Simulation summary

1. ScTaO<sub>4</sub> (scandium orthotantalate) (I-4m2): r²SCAN hole effective mass (harmonic mean over directions) 1.848 mₑ
2. intermetallic Ti<sub>2</sub>VWMn<sub>4</sub> (R-3m): PBEsol magnetic moment per atom 0.05 Bohr magnetons per atom
3. W4S3Se5 (Cm), Cm order with 45% unlike pairs: r2SCAN+D3(BJ) calculated VBM–CBM gap 1.04 eV
4. W<sub>2</sub>MoS<sub>4</sub>Se<sub>2</sub> (P3m1), +2% [0001] uniaxial strain: LDA calculated min. direct gap 1.466 eV
5. TiWCN (Cm), with the lattice vectors of TiNbCN: PBEsol average DOS within approximately ±0.4 eV of the Fermi level 0.416 states/eV per atom
6. InGa3N4 (Amm2), -0.5% biaxial strain in the (010) plane: PBE distance from nitrogen to the furthest atom in its first coordination sphere 2.135 angstrom, lattice strain perpendicular to the (010) planes 0.305 %
7. intermetallic PtNi (P4/nmm): r²SCAN magnetic moment per atom 0.52 Bohr magnetons per atom [experiment: PtNi (disordered, Fm-3m): saturation moment per atom 0.25 μB (disordered, vibrating sample magnetometer)]
8. MgZnSe2 (R3m): PBE hole effective mass (harmonic mean over directions) 0.323 mₑ
9. Zr2Nb3C2N3 (R3m), +2% biaxial strain in the (11-20) plane: PBEsol average DOS within approximately ±0.2 eV of the Fermi level 0.353 states/eV per atom, strain energy E<sub>s</sub> 15.53 meV atom⁻¹, ⟨σ<sub>∥</sub>⟩ (tension positive) 10.98 GPa
10. intermetallic Ni<sub>3</sub>Cu<sub>3</sub>InBi (Pm), (001)-plane biaxial strain: -0.5%: SevenNet-l3i5 (machine-learned potential) (remark: doubtful: it relaxed to a cell whose proportions differ from the given one's by over 8%) strain energy E<sub>s</sub> 0.299 meV atom⁻¹, ⟨σ<sub>∥</sub>⟩ (tension positive) -0.671 GPa
11. intermetallic RuOs (Cmmm): WC average DOS within approximately ±0.2 eV of the Fermi level 1.458 states/eV per atom, avg. Fermi velocity v<sub>F</sub> 4.671 10⁵ m/s, spin polarisation near the Fermi level 11.21 %, maximum spin magnetic moment on a single atom 0.562 Bohr magnetons
12. strontium scandium niobium oxide Sr<sub>2</sub>ScNbO<sub>6</sub> (Amm2): PBEsol0 calculated VBM–CBM gap 3.62 eV
13. MnP-type platinum monogermanide, (001)-plane biaxial strain: +0.75%: LDA distance from platinum to the furthest atom in its first coordination sphere 2.955 angstrom, lattice strain perpendicular to the (001) planes -0.809 %
14. strontium titanium tin oxide Sr<sub>2</sub>TiSnO<sub>6</sub> (P4/mmm): SevenNet-0 (machine-learned potential) cell volume per atom 13.1 A^3/atom
15. γ-silver monoiodide, (001)-plane biaxial strain: -1.5%: PBE (remark: without LO-TO splitting) highest optical phonon frequency at Γ 94 cm⁻¹ [experiment: AgI (P63mc): highest zone-centre phonon 112 cm⁻¹ (nanostructure, Raman scattering)]
16. ordered AlP<sub>0.25</sub>As<sub>0.75</sub> (Amm2), under +5.4% shear between [001] and [010]: PBEsol average distance from each atom to its closest neighbor 2.408 angstrom, minimum first-shell distance around Al 2.367 angstrom, distance from aluminum to the furthest atom in its first coordination sphere 2.492 angstrom
17. hafnium niobium chromium carbide HfNb<sub>2</sub>CrC<sub>4</sub> (R3m): LDA (VWN) average DOS within approximately ±0.2 eV of the Fermi level 0.491 states/eV per atom, spin polarisation near the Fermi level 24.10 %, maximum spin magnetic moment on a single atom 1.558 Bohr magnetons
18. silver manganese iron oxide Ag<sub>3</sub>MnFe<sub>2</sub>O<sub>6</sub> (P-3m1): PBE+U maximum spin magnetic moment on a single atom 4.310 Bohr magnetons
19. HfNbCN (R3m): vdW-DF-cx (remark: doubtful: it includes the strain energy of another functional's geometry) ΔH<sub>f</sub> -1.39 eV per atom
20. 10H-carborundum (P3m1): GFN1-xTB (tight binding) electron effective mass 0.60 mₑ [experiment: SiC (phase not stated): electron mass 0.6 m_e]
21. ordered Mg<sub>0.375</sub>Zn<sub>0.625</sub>Te (Pm): PBEsol hole effective mass (harmonic mean over directions) 0.302 mₑ
22. lanthanum silver oxide LaAgO<sub>2</sub> (P-6m2), (0001)-plane biaxial strain: -4.5%: PW91 DOS(E<sub>F</sub>) 0.018 states/eV per atom
23. ordered Rb<sub>0.5</sub>Na<sub>0.5</sub>BiO<sub>2</sub> (C2): PBE density ρ 5.670 g/cc, average distance from each atom to its closest neighbor 2.231 angstrom, cell length a 7.811 angstrom, b-axis lattice constant 9.373 angstrom, c-axis lattice parameter 5.959 angstrom, conventional unit-cell parameter β 127.6 deg
24. ordered InP<sub>0.5</sub>As<sub>0.5</sub> (R3m): PBEsol cell volume per atom 26.8 A^3/atom